Calculated properties

Formula, Space group, Case, Functional, Remark, Result, lab value
CuIn, P63/mmc, under 10 GPa pressure, SOGGA, -, average DOS within approximately ±0.2 eV of the Fermi level 0.414 states/eV per atom; average electron speed at the Fermi level 10.65 10⁵ m/s, -
rutile GeO2, P42/mnm, -1% uniaxial strain along [110], rigid-ion Morse (force field), -, E_strained − E_unstrained 1.332 meV atom⁻¹; uniaxial normal stress (compression negative) -4.596 GPa, -
AlRuNb, P-6m2, -, rMS-RPBEl, -, V/N 15.6 Å³ per atom, -
Ca3BaSe4, P4/mmm, under 6 GPa pressure, r2SCAN, -, lowest ω_opt(Γ) (< 0 if imaginary) 45.58 cm-1; direction-averaged optical dielectric constant 5.278; zero-frequency electronic refractive index (directional average) 2.297; Δn (ne − no) 0.001, -
HgSrF4, P4/mmm, -, HSE06, -, optical absorption threshold at 10 per micron 5.747 eV; optical reflectance for 589 nm light 4.559 %; n(589 nm) 1.543; optical extinction coefficient at a wavelength of 589 nm 0.000; n(193 nm) 1.740; optical extinction coefficient at a wavelength of 193 nm 0.322, -
TcKRb2O4, I-4, -, LDA, doubtful, direction-averaged optical dielectric constant 3.489; zero-frequency electronic refractive index (directional average) 1.868, -
Heusler AlCu2Sc, -, -, r2SCAN, -, crystallographic density Dx 5.659 g/cm3; average nearest-neighbor distance 2.667 Å; lattice parameter a 6.159 Å; average of the 8 shortest interatomic distances from the Sc site 2.667 Å, a = 6.199 Å
chalcopyrite AlGaN2, -, "ε_biax = -2.25% in the (001) plane, all other strains zero", LDA, -, calculated electronic band gap 3.40 eV, -
SnHgAg2SSe3, Cm, -, HSE06, -, calculated electronic band gap 0.46 eV, -
ZrO2, P42/nmc, +4.5% shear strain between [100] and [001], vdW-DF2, -, "calculated direct gap Eg,dir 4.079 eV", "ZrO2 (tetragonal, P42/nmc): smallest direct gap 5.87 eV (film, nanostructure, 5 nm layers in Al2O3 nanolaminate, Al2O3 absorption subtracted, optical transmission and reflection)"
CuAg3, P4/mmm, -, PBEsol, -, average DOS within approximately ±0.2 eV of the Fermi level 0.267 states/eV per atom; average electron speed at the Fermi level 11.75 10⁵ m/s; orientationally averaged unscreened plasma frequency 8.597 eV; ab-plane unscreened plasma frequency 8.733 eV; ωp ∥ c 8.317 eV; direction-averaged ρλ 8.465 10⁻¹⁶ Ω m², -
In2Ga3As4Sb, Cm, -, GFN1-xTB (tight binding), without LO-TO splitting, top zone-centre optical mode 258 cm-1, -
SnSi6C, P3m1, -, PBEsol, -, V/N 19.0 Å³ per atom, -
SrBaSb2As2, Pm, -, HSE06, -, calculated electronic band gap 0.00 eV, -
PbSrF4, R-3m, -, PBEsol+D3, -, formation energy from the elements -3.36 eV per atom, -
InGa3AsSb3, R3m, -4.5% biaxial strain in the (0001) plane, PET-OMat-S (machine-learned potential), without LO-TO splitting, top zone-centre optical mode 243 cm-1, -
CuLa2Si, Pmmm, -, r2SCAN+SOC, -, formation energy from the elements -0.35 eV per atom, -
Zn7S3SeTe3, R3m, -, r2SCAN+D4, doubtful: it includes the strain energy of another functional's geometry, formation energy from the elements -0.73 eV per atom, -
OsFrF6, R-3m, -, r2SCAN+D3(BJ)-ATM, -, maximum local spin moment 1.674 Bohr magnetons, -
Ag8AuCu3, C2/m, -, MACE-MPA-0 (machine-learned potential), -, shear modulus (VRH average) 26.01 GPa; Young's modulus (Voigt–Reuss–Hill average) 71.42 GPa; Γ-point frequency of the computational cell's topmost phonon branch 169.0 cm-1; Poisson's ratio νH in the Hill approximation 0.373; polycrystalline P-wave velocity 3.514 km/s; transverse acoustic velocity vT in polycrystalline form 1.581 km/s, -
Al2Ca3As4, C2/c, -2.4% (010) biaxial strain, r2SCAN, without LO-TO splitting, top zone-centre optical mode 381 cm-1, -
NaMgAs, P4/nmm, -, r2SCAN, -, V/N 22.8 Å³ per atom, volume 23.26 Å³/atom (diffraction)
MoVSe4, P-6m2, -, HSE06, -, maximum local spin moment 1.252 Bohr magnetons, -
fluorite-type CrO2, Fm-3m, -, r2SCAN, -, lattice parameter a 4.673 Å; crystallographic density Dx 5.468 g/cm3; average nearest-neighbor distance 2.023 Å, "CrO2 (tetragonal, P42/mnm): density 4.89 g/cm³ (298 K)"